Compound; Symmetry; System; experimental value; Method; Remark; Result
lead titanium niobium oxide Pb2TiNbO6; P4/mmm, No. 123; -; -; MACE-MPA-0 (machine-learned potential); without LO-TO splitting; maximum zone-center phonon frequency (no LO-TO splitting) 455 cm⁻¹
Ti2ZrMoC4; C2/m; -; -; LDA (VWN); -; DOS within ~0.2 eV of EF 0.348 states/eV per atom
rock-salt indium nitride; Fm-3m, No. 225; -; InN (P63mc): volume 15.39 Å³/atom (diffraction); MACE-MPA-0 (machine-learned potential); -; atomic volume 12.9 Å^3/atom
Gd2 P1 Se1; R-3m, No. 166; ε_biax = +0.5% in the (0001) plane; -; PBEsol; -; "average Fermi velocity 4.120 10⁵ m/s; largest atomic spin magnetic moment 6.764 Bohr magnetons; elastic strain energy 0.461 meV/atom; half-trace of the in-plane stress tensor (compression negative) 0.685 GPa"
ordered Ge0.75Si0.25; P-4m2, No. 115; ε_biax = -3% in the (100) plane; -; r2SCAN; -; calculated band gap Eg 0.23 eV
manganese disulfide; Pnnm, No. 58; -; MnS2 (hauserite, Pa-3): formation enthalpy -223.8 kJ/mol, or -0.7732 eV/atom (298.15 K); r2SCAN; "not the ground state; doubtful: it includes the strain energy of another functional's geometry"; E_f -0.56 eV/atom
cubic CaZrO3; Pm-3m; -; -; r2SCAN; without LO-TO splitting; maximum zone-center phonon frequency (no LO-TO splitting) 609 cm⁻¹
Cd1 Se1 Te1 Zn1; P3m1, No. 156; -3% [1-100] uniaxial strain; -; PBE; -; lowest q = 0 optical phonon frequency ν_opt (minus sign if imaginary) 37.21 cm⁻¹
MgAl; P4/mmm; -; -; PBEsol; -; "second-order elastic constant C13 39.31 GPa; second-order elastic constant C33 100.5 GPa; second-order elastic constant C44 32.86 GPa; Poisson's ratio (Voigt–Reuss–Hill average) 0.259; longitudinal acoustic velocity (polycrystalline average) 6.728 km s⁻¹; aggregate shear-wave velocity VS 3.838 km s⁻¹"
NaBiZr2O6; P4mm; -; -; mBJ; -; me* 1.12 m_0
Co1 Ge1 Ni1 Si1; Pmm2, No. 25; -; -; PBEsol; -; d_max from Co to its first coordination shell 2.974 angstrom
indium gallium aluminum oxide In2GaAlO6; P-6m2, No. 187; -; -; r2SCAN; without LO-TO splitting; maximum zone-center phonon frequency (no LO-TO splitting) 740 cm⁻¹